Simulation summary

vdW-DF-cx predicts that WZr2Mo2C5 [R3m] has a density of states within about 0.2 eV of the Fermi energy of 0.531 states/eV per atom. DFT-PBEsol gives Cs₂KTiF₆ [#225] (-2.25% (111) biaxial strain) (remark: doubtful: the cells may be in different spin or electronic states, so their differences needn't come from the stated change) a density of states within about 0.2 eV of the Fermi energy of 0.702 states/eV per atom and an energy relative to the unstrained structure of 2.448 meV atom⁻¹. DFT-PBEsol predicts that CoPd2 [Immm] (+1.5% biaxial strain in the (001) plane) has a density of states within about 0.2 eV of the Fermi energy of 0.968 states/eV per atom, an average electron speed at the Fermi level of 3.250 10⁵ m/s, a spin polarization around the Fermi energy of -71.69 %, a largest on-site spin moment of 2.031 Bohr magnetons, a magnetocrystalline anisotropy energy E_MCA (positive favors an easy axis) of 0.048 meV atom⁻¹ and a magnetocrystalline anisotropy energy density (positive for an easy axis) of 0.564 MJ/m³. r2SCAN+D3(BJ) predicts that Nb5Se2 [I4/mmm] (remark: doubtful) has a density of states within about 0.2 eV of the Fermi energy of 0.683 states/eV per atom. DFT-PBEsol predicts that AlNb₂Mo [#225] has a density of states within about 0.2 eV of the Fermi energy of 1.077 states/eV per atom, an average electron speed at the Fermi level of 3.056 10⁵ m/s and an energy relative to the Immm phase of 61.54 meV atom⁻¹. DFT-r2SCAN gives B20 MnGe (-1% (111) biaxial strain) a density of states within about 0.2 eV of the Fermi energy of 0.476 states/eV per atom, a spin polarization around the Fermi energy of -14.11 % and a largest on-site spin moment of 2.820 Bohr magnetons. As measured, MnGe (P213) has an ordered moment of 1.81 μB (for Mn, in a model of a helix of constant moment, at 1.8 K, by neutron diffraction, on a powder). DFT (LDA) gives ordered Ga₀.₅Al₀.₅Ni [#225] a density of states within about 0.2 eV of the Fermi energy of 0.406 states/eV per atom, an average electron speed at the Fermi level of 7.409 10⁵ m/s, an arithmetic mean of the Voigt and Reuss shear moduli of 64.78 GPa, a polycrystalline Young's modulus (Hill) of 173.6 GPa, a single-crystal elastic constant C11 of 213.5 GPa and a single-crystal elastic constant C12 of 163.7 GPa. DFT-r2SCAN predicts that Sn5C4O [Immm] (-1.5% biaxial strain in the (001) plane) has a density of states within about 0.2 eV of the Fermi energy of 0.129 states/eV per atom, an energy relative to the unstrained structure of 6.368 meV atom⁻¹ and an average of the two in-plane principal stresses (tension taken as positive) of -5.067 GPa. DFT-r2SCAN gives Co₅Ni₃Fe₂ [#38] a density of states within about 0.2 eV of the Fermi energy of 0.845 states/eV per atom, a spin polarization around the Fermi energy of -66.07 % and a largest on-site spin moment of 2.800 Bohr magnetons. OFR2 predicts that MoNi₅ [#189] (at 15 GPa) has a density of states within about 0.2 eV of the Fermi energy of 1.077 states/eV per atom. rMGGAC predicts that BaCoRhP₂ [#119] has a density of states within about 0.2 eV of the Fermi energy of 0.719 states/eV per atom. DFT-HSE06 gives Pd2AsTe [P-6m2] a density of states within about 0.2 eV of the Fermi energy of 0.417 states/eV per atom, an average electron speed at the Fermi level of 6.038 10⁵ m/s, an arithmetic mean of the Voigt and Reuss shear moduli of 18.76 GPa, a polycrystalline Young's modulus (Hill) of 53.53 GPa, a single-crystal elastic constant C11 of 148.9 GPa and a single-crystal elastic constant C12 of 122.8 GPa. DFT (LDA) gives Pd₂Cu₂Ag₃ [#8] (+1% (010) biaxial strain) a density of states within about 0.2 eV of the Fermi energy of 0.302 states/eV per atom. MS0 predicts that Hg₃SnSe₂Te₂ [#99] has a density of states within about 0.2 eV of the Fermi energy of 0.396 states/eV per atom. DFT-PBEsol predicts that MgCu2Zn6 [C2/m] has a density of states within about 0.2 eV of the Fermi energy of 0.286 states/eV per atom. MS-PBEl predicts that CrZn [#123] (remark: not the ground state; doubtful) has a density of states within about 0.2 eV of the Fermi energy of 0.693 states/eV per atom and an average electron speed at the Fermi level of 3.607 10⁵ m/s.